At the r2SCANh level, rocksalt scandium(III) nitride (space group Fm-3m, no. 225) shows a ΔE_f of -2.21 eV/atom. In the lab, ScN (Fm-3m) shows a formation enthalpy of -75 kcal/mol, or -1.63 eV/atom (298 K). At the r2SCAN+rVV10 level, rock-salt HgSe (space group Fm-3m) (no spin) shows an atomic volume of 23.2 A^3/atom. In the lab, HgSe (F-43m) shows a volume of 28.15 Å³/atom (diffraction). At the r2SCAN+U level, Ni5SnO4(BO3)2 (space group Pnma) shows a ΔE_f of -1.79 eV/atom. According to r2SCAN+rVV10, rhombohedral NaHf2(AsO4)3 (space group R-3c, no. 167) has a theoretical band-gap energy of 4.92 eV.